DFT-HSE06 gives Li2SrCaAs2 (space group P-3m1) a calculated smallest direct gap of 2.019 eV.
DFT-r2SCAN predicts that Ga4PAsSb2 (space group P-4m2) (on the lattice of In4PAsSb2) (remark: doubtful) has a lowest optical phonon at the zone centre (negative if imaginary) of 52.16 cm⁻¹.
HSE12s gives LaNiRuGe2 (space group I-4m2) a calculated band gap of 0.00 eV.
DFT-HSE06 gives AlIn2As3 (space group P6322) a volume of 21.6 Å³/atom.
vdW-DF-cx predicts that BaSr2Ga4O9 (space group No. 155) (remark: doubtful: it includes the strain energy of another functional's geometry) has an energy of formation of -2.37 eV/atom.
PET-OMAD-S (machine-learned potential) predicts that RuCuP (space group No. 216) has a longitudinal speed of sound in a polycrystal of 5.922 km/s, a transverse speed of sound in a polycrystal of 2.830 km/s and an elastic Debye temperature of 401.4 K.
DFT-r2SCAN predicts that Ca2HgF6 (space group No. 71) has an energy of formation of -3.37 eV/atom.
r2SCAN+D3(BJ) gives 3R-WS2 (space group R3m) (+2.4% biaxial strain in the (0001) plane, other dimensions held) a calculated band gap of 0.75 eV. When unstrained WS2 (3R, R3m) is measured, the optical gap is 2.07 eV.
DFT-PBEsol predicts that CdHg4Se5 (space group I-4) has a bulk modulus of 52 GPa.
DFT-PBEsol gives ScNiAl (space group No. 194) a density of states within about 0.2 eV of the Fermi level of 0.562 states/eV per atom, a shear modulus (Hill average) of 48.75 GPa, a Young's modulus (Hill average) of 127.2 GPa, a Drude plasma energy (mean over directions) of 4.498 eV, a Drude plasma energy (in the basal plane) of 3.990 eV and a Drude plasma energy (along c) of 5.373 eV.
PET-MAD-S 1.6 (machine-learned potential) gives IrPTe (space group No. 29) (remark: without LO-TO splitting) a top optical phonon of 379 cm-1.
EAM (force field) predicts that Ti2AuAgAl2 (space group P-6m2) (remark: without LO-TO splitting) has a top optical phonon of 269 cm-1.
DFT-PBEsol predicts that LaYIr4 (space group F-43m) has a volume of 18.1 Å³/atom.
DFT-PBEsol predicts that Mg2LiInS4 (space group No. 121) has a mean electron mass of 0.30 m_e.
r2SCAN+D3(BJ) gives BiSbSTe2 (space group No. 8) a mean distance from Te to its 3 nearest neighbours of 3.045 Å.
PET-OMat-S+D3(BJ) (machine-learned potential) predicts that wurtzite ZnS (space group P63mc) (+4.5% shear strain between [1-100] and [0001]) (remark: without LO-TO splitting) has a top optical phonon of 342 cm-1. In the lab, unstrained ZnS (F-43m) shows a highest zone-centre phonon of 277.5 cm⁻¹ (16 K, Raman scattering).
DFT-r2SCAN gives La4Ga2N (space group I4/mmm) a density of states within about 0.2 eV of the Fermi level of 0.631 states/eV per atom.
DFT-r2SCAN predicts that Pb3Sn3SeS5 (space group Cm) (+0.75% biaxial strain in the (100) plane) has a lowest optical phonon at the zone centre (negative if imaginary) of 38.80 cm⁻¹.
DFT-PBEsol gives HfPdCuSn (space group F-43m) a lowest optical phonon at the zone centre (negative if imaginary) of 112.7 cm⁻¹.
MACE-MPA-0 (machine-learned potential) predicts that Be2Zn4S5Se (space group No. 156) has a lowest optical phonon at the zone centre (negative if imaginary) of 42.24 cm⁻¹.
DFT-r2SCAN predicts that Sn4PbS2Se3 (space group No. 44) has a volume of 27.1 Å³/atom.
DFT-HSE06 gives TiVMoTe6 (space group No. 8) (remark: doubtful: it includes the strain energy of another functional's geometry) an energy of mixing from V2MoTe6 and Ti2MoTe6 in the C2/m structure of 3.998 meV/atom.
PET-OMat-S (machine-learned potential) gives Rb2Mg2PSb (space group No. 99) a shear modulus (Hill average) of 14.69 GPa, a Young's modulus (Hill average) of 35.80 GPa, an elastic constant C11 of 53.54 GPa, an elastic constant C12 of 8.67 GPa, an elastic constant C13 of 11.91 GPa and an elastic constant C33 of 26.86 GPa.
r2SCAN+D3(BJ) predicts that HfTa2Pt2S10 (space group No. 12) (biaxial ε∥ = -1.5%, (100) plane) has a calculated band gap of 0.00 eV.